Simulation summary

DFT (PBEsol) run on Mg₅AgIn₄ [P4/mmm, tetragonal] (remark: doubtful) finished: electronic DOS in a window of about ±0.4 eV centered on the Fermi energy = 0.345 states/eV per atom
DFT (PBEsol) run on Li₄SrBi₂ [R-3m, rhombohedral], neutral V_Bi center, cell size N_atoms = 49 (remark: doubtful) finished: computed largest gap near EF = 0.580 eV
rev-vdW-DF2 run on ordered InP₀.₅As₀.₅ [Pmn2₁, orthorhombic], (1 0 0) facet, 10.6 Å thick (remark: doubtful: it includes the strain energy of another functional's geometry) finished: surface energy = 0.68 J m-2
hybrid DFT (HSE06) run on Hf₄ZrC₂N₃ [C2/m, monoclinic], (1 0 0) facet, 14.0 Å thick finished: work function Φ = 3.74 eV
DFT (PBEsol) run on LaB2C [R-3m], Sc substituting for La (3-fold site), 1 in 6 finished: electronic DOS in a window of about ±0.4 eV centered on the Fermi energy = 0.284 states/eV per atom
DFT (LDA) run on Ni₂Sn₃, (0001)-cut slab, thickness of about 11 Å, with substitution of the outermost Ni by Au finished: work function Φ = 4.59 eV
DFT (PBEsol) run on Mg₆Zn₂SeS₅Te₂ [Fmm2, orthorhombic] finished: hole effective mass (harmonic mean over directions) = 0.600 m_0, excess enthalpy over a mechanical mixture of Pmm2 Mg₃ZnSe₃Te and Pmm2 Mg₃ZnS₃Te = 4.871 meV atom⁻¹
AM05 run on Ge9Si7 [Pmm2], neutral Ge vacancy (site 6 of 9), 32-atom cell, Ge-rich (remark: doubtful: it includes the strain energy of another functional's geometry) finished: formation energy E_f = 2.48 eV
PET-OMAD-S (machine-learned potential) run on HfGeS [P4/nmm], (100) surface, 3.6 Å film finished: surface energy = 0.94 J m-2
hybrid DFT (HSE06) run on Ag₄CdHgSn₂S₄Se₄ [P1, triclinic] finished: density = 5.591 g/cm3, mean nearest-neighbour distance = 2.505 Å, unit-cell edge length a = 7.383 Å, cell parameter along the b axis = 7.415 Å, lattice constant c = 8.322 Å, mean interatomic distance between cadmium and its 4 nearest neighbouring atoms = 2.628 Å
r2SCAN+D3(BJ) run on Sc₂Zr₂Ag [I4/mmm, tetragonal], (1 1 0) facet, 9.0 Å thick finished: work function Φ = 3.41 eV
DFT (PBEsol) run on Co₅Se₈ [F-43m, cubic], (0 0 1) facet, 14.5 Å thick finished: surface energy = 0.46 J m-2
DFT (r2SCAN) run on Sc6MoAs2 [P-62m], Lu substituting for Sc (12-fold site), 1 in 18 finished: substitution energy E_sub = 0.36 eV
DFT (LDA) run on Mg₄Ga₂N [I4₁/amd, tetragonal], neutral V_Mg center (9-fold site), cell size N_atoms = 28 finished: electronic DOS in a window of about ±0.4 eV centered on the Fermi energy = 0.254 states/eV per atom
DFT (PBEsol) run on Mg₂Y₃In [P4/mmm, tetragonal], (1 1 0) facet, 8.0 Å thick finished: surface energy = 1.05 J m-2
r2SCAN+D4 run on ordered In₀.₇₅Al₀.₂₅N [Pmn2₁, orthorhombic], neutral V_In center (site 2 of 3), 32-atom host supercell, chemical potentials taken from the elemental phases finished: formation energy E_f = 6.22 eV
HSE06+D3 run on Bi2Sb4SeTe8 [Cm] finished: computed energy band gap = 0.64 eV
TASK run on BaAuAgGe₂ [I-4m2, tetragonal], (1 0 0) facet, 4.6 Å thick finished: electronic DOS in a window of about ±0.2 eV centered on the Fermi energy = 0.544 states/eV per atom
DFT (LDA) run on TiSbTe [C2/m, monoclinic], neutral Sb_Ti center, 30-atom host supercell, chemical potentials taken from the elemental phases (remark: doubtful: it includes the strain energy of another functional's geometry) finished: formation energy E_f = 3.05 eV
r2SCAN+D3(BJ) run on CuTeSeCl [P2₁/c, monoclinic] finished: hole effective mass (harmonic mean over directions) = 2.482 m_0
PET-OMAD-S (machine-learned potential) run on Zr₆RuBi₂ [P31m, trigonal], Sc_Zr center (13-fold site), site fraction 1/18 finished: substitution energy E_sub = -0.24 eV
hybrid DFT (HSE06) run on RhPt₈ [I4/mmm, tetragonal] finished: electronic DOS in a window of about ±0.4 eV centered on the Fermi energy = 1.236 states/eV per atom
HSEsol run on SrY₂Ag₂Al₇ [R-3m, rhombohedral], Cd_Al center (7-fold site), site fraction 1/28 finished: electronic DOS in a window of about ±0.4 eV centered on the Fermi energy = 0.338 states/eV per atom
DFT (r2SCAN) run on strontium orthosilicate [Fddd, orthorhombic], Ga_Si center, site fraction 1/6 finished: unit-cell edge length a = 6.468 Å, cell parameter along the b axis = 10.25 Å, lattice constant c = 12.96 Å, doped-site bond distance d_avg, averaged over the 4 nearest neighbours = 1.844 Å, volume change per atom = 1.642 %
DFT (LDA) run on neptunium diarsenide [P4/nmm, tetragonal] finished: magnetic moment per atom = 0.95 μB per atom
PET-OMat-S (machine-learned potential) run on Rb2LiRhH6 [P-3m1], (11-20) surface, 11.8 Å film finished: surface energy = 0.29 J m-2
hybrid DFT (HSE06) run on Mg₂CdS₂Se [Cmc2₁, orthorhombic] finished: cell volume per atom = 24.7 Å^3/atom
DFT (LDA) run on MgCoGa2, (010) film, about 7 Å thick (on the ordered crystal's own axes) finished: electronic DOS in a window of about ±0.2 eV centered on the Fermi energy = 0.640 states/eV per atom
OFR2 run on IrCoGe₄ [P4/mmm, tetragonal], (1 0 1) facet, 13.3 Å thick finished: computed energy band gap = 0.00 eV
DFT (LDA) run on monazite lanthanum phosphate, neutral V_La center, cell size N_atoms = 24 finished: computed largest gap near EF = 4.468 eV, computed energy gap between occupied and unoccupied states = 0.025 eV [experimental value: undoped LaPO4 (P21/c): optical gap 8.0 eV (host exciton creation energy near 10 K)]
vdW-DF run on AuAg8 [I4/mmm], (100) surface, 17.2 Å film finished: electronic DOS in a window of about ±0.2 eV centered on the Fermi energy = 0.320 states/eV per atom
PBEsol+SOC run on CePd₂Si₂ [I4/mmm, tetragonal] finished: computed energy band gap = 0.00 eV [experimental value: band gap 0 eV (a metal, no gap)]